Simulation summary

* CS2 in Cmce, at 3 GPa: HSE06+D3(BJ) calculated smallest direct gap 3.195 eV, hole mass (harmonic mean over directions) 0.773 m_e
* anatase TiO2, uniaxially strained by -1.5% along [100]: GGA-PBEsol calculated smallest direct gap 2.471 eV [expt.: unstrained TiO2 (anatase, I41/amd): smallest direct gap 3.98 eV (experiment quoted from earlier work)]
* ordered In0.75Al0.25Sb0.25P0.5As0.25 in Ima2, No. 46, +2% isotropic strain within the (001) plane: r²SCAN calculated smallest direct gap 0.342 eV
* ordered KFeAl0.5Ga0.5H6 in C2, No. 5, (001) in-plane biaxial strain of +3%, no out-of-plane cell relaxation: GGA-PBEsol calculated smallest direct gap 1.403 eV
* Cd3ZnS2Te2 in Pm: r²SCAN calculated smallest direct gap 0.668 eV
* Sc2GaAlN4 in I-4, +3% uniaxial strain along [110], other dimensions held: DSH calculated smallest direct gap 4.796 eV
* BaHfAsPO8 in Cm, No. 8, +1.6% isotropic strain within the (100) plane: HSE calculated smallest direct gap 6.440 eV, energy relative to the unstrained cell 3.223 meV/atom, mean in-plane stress, positive in tension 2.284 GPa
* Sr5CaO6 in C2/m, No. 12, -2% isotropic strain within the (010) plane: HSE calculated smallest direct gap 4.861 eV, energy relative to the unstrained cell 9.537 meV/atom, mean in-plane stress, positive in tension -4.181 GPa
* Hf2SnGeO8 in I-4m2: HSE calculated smallest direct gap 5.098 eV
* RbBi2NbSe6 in C2/m, No. 12: HSE calculated smallest direct gap 0.687 eV
* Au2CdGeS4 in Pmn21, No. 31: HSE calculated smallest direct gap 2.318 eV, median energy of the optical transitions 5.981 eV
* perovskite CdTiO3 in Pnma, No. 62, uniaxially strained by +0.8% along [001]: M08-SO calculated smallest direct gap 6.957 eV, median energy of the optical transitions 10.81 eV [expt.: unstrained CdTiO3 (Pnma): band gap 2.8 eV (powder, diffuse reflectance)]
* ordered Sr0.75Ca0.25Se in Pm-3m, No. 221, +1.12% shear deformation between [110] and [001]: HSE06@PBE calculated smallest direct gap 3.064 eV
* CH3N3O2Se in P-1, at 8 GPa: LDA calculated smallest direct gap 3.410 eV
* Sc6WO12 in R-3, No. 148, uniaxially strained by -1% along [1-100]: SCAN0 calculated smallest direct gap 5.883 eV
* CuScSeTe in R3m, No. 160: HSE calculated smallest direct gap 1.694 eV
* Mg3Pb4S7 in R-3m, +2.25% shear strain between [1-100] and [0001]: HSE calculated smallest direct gap 1.356 eV, energy relative to the unstrained cell 1.663 meV/atom, shear stress 1.042 GPa
* K2SrPbGe2O7 in P3, No. 143: MN12-SX calculated smallest direct gap 4.560 eV, median energy of the optical transitions 9.791 eV
* C2H6Cl5SeTa in Cmc21, +1.12% shear strain between [001] and [100]: rVV10 (remark: doubtful: the cell may not be fully relaxed) calculated smallest direct gap 2.087 eV
* SrPb2Br6 in R-3m: HSE calculated smallest direct gap 3.535 eV, hole mass (harmonic mean over directions) 1.730 m_e
* orpiment (As2S3), +1% isotropic strain within the (010) plane: HSE06+D3(BJ) calculated smallest direct gap 3.042 eV [expt.: unstrained As2S3 (phase not stated): smallest direct gap 2.9 eV (single crystal, optical absorption and reflectivity)]
* Sr3Al3Ge2TaO14 in P321, No. 150: HSE calculated smallest direct gap 5.957 eV
* CS14 in R-3m, at 1.5 GPa: rVV10 calculated smallest direct gap 2.203 eV
* LaScO2Se in Cmcm, No. 63, uniaxially strained by +3.6% along [100]: AM05 calculated smallest direct gap 2.023 eV
* ordered Sn0.25Si0.75S2 in C2, No. 5: HSE calculated smallest direct gap 3.516 eV
* Tl2MgFCl3 in Immm, No. 71: GW (G0W0@r²SCAN) calculated smallest direct gap 4.634 eV
* RbCdSbCl6 in P312, No. 149, +2.4% isotropic strain within the (0001) plane: GGA-PBEsol calculated smallest direct gap 3.381 eV
* TiSn2S3Se3 in R3, No. 146, uniaxially strained by +1% along [11-20]: HSE06+D3 calculated smallest direct gap 1.278 eV, energy relative to the unstrained cell 0.673 meV/atom, uniaxial stress, positive in tension 0.960 GPa
* GaSeCl in Pmmn, No. 59: r²SCAN+D3(BJ) calculated smallest direct gap 1.061 eV
* ordered Mg0.2Zn0.8S0.4Se0.6 in R3m, No. 160: HSE calculated smallest direct gap 2.715 eV
* MgHg5Te6 in P3m1, No. 156, [11-20] axis strained by +1.5%, remaining dimensions unchanged: HSE calculated smallest direct gap 0.188 eV
* Ne in P63/mmc, No. 194: HSE06+D3 calculated smallest direct gap 14.68 eV [expt.: Ne (Fm-3m): optical gap 17.36 eV (n=1 exciton in VUV absorption)]